Computed values

Mn3Co3AsP2 in P-62m, +6.75% shear strain between [1-100] and [11-20] by r²SCAN => net magnetic moment μ 1.06 μ_B/atom
WMo3Se3Te5 in Pm, monoclinic by r²SCAN (remark: doubtful: it includes the strain energy of another functional's geometry) => heat of formation -0.34 eV per atom
t-Se, +1.2% biaxial strain parallel to (11-20) by r2SCAN+rVV10 => cell volume per atom 27.1 Å^3/atom [expt.: unstrained Se (P3221): volume 27.10 Å³/atom (diffraction)]
Mg3Zn3Al4N8 in C2, monoclinic by r²SCAN => shortest Mg–neighbor distance in the first coordination shell 2.060 Å, longest center-to-vertex distance in the Mg coordination polyhedron 2.341 Å
Hf3Zr4C2N5 in I4mm, tetragonal, +1.6% biaxial strain parallel to (001) by GGA-PBEsol => a 3.275 Å, c-axis lattice parameter 31.79 Å, D_calc 9.688 g/cm³, nearest-neighbor distance averaged over all atoms 2.252 Å, shortest C–neighbor distance in the first coordination shell 2.207 Å, longest center-to-vertex distance in the C coordination polyhedron 2.335 Å
ZrPb2O in Cmmm, orthorhombic by GGA-PBEsol => DOS near EF (about ±0.2 eV) 0.624 states/eV per atom
RbLiTa2O6 in R32, rhombohedral by GGA-PBEsol => electron effective mass m* 0.46 m0
K2EuZnSb2 in Pmc21 by PBE+U => net magnetic moment μ 1.17 μ_B/atom
Sc5In2N7 in R-3m, rhombohedral, +2.25% biaxial strain parallel to (0001) by r²SCAN => electron effective mass m* 0.56 m0
α-Si3N4, uniaxial [0001] strain of -1.5% by HSE06@PBE => computed energy band gap 5.94 eV [expt.: unstrained Si3N4 (P31c): optical gap 5.6 eV (powder, diffuse reflectance edge)]
Cs2Pb2Cl3Br3 in P-4m2, tetragonal by HSE06@PBE => computed direct gap Eg,dir 2.510 eV [expt.: CsPbBr1.5Cl1.5 (alloy, Pnma): band gap 2.72 eV]
GaAlN2 in Pmn21, orthorhombic by GW (G0W0@PBE) => computed direct gap Eg,dir 4.362 eV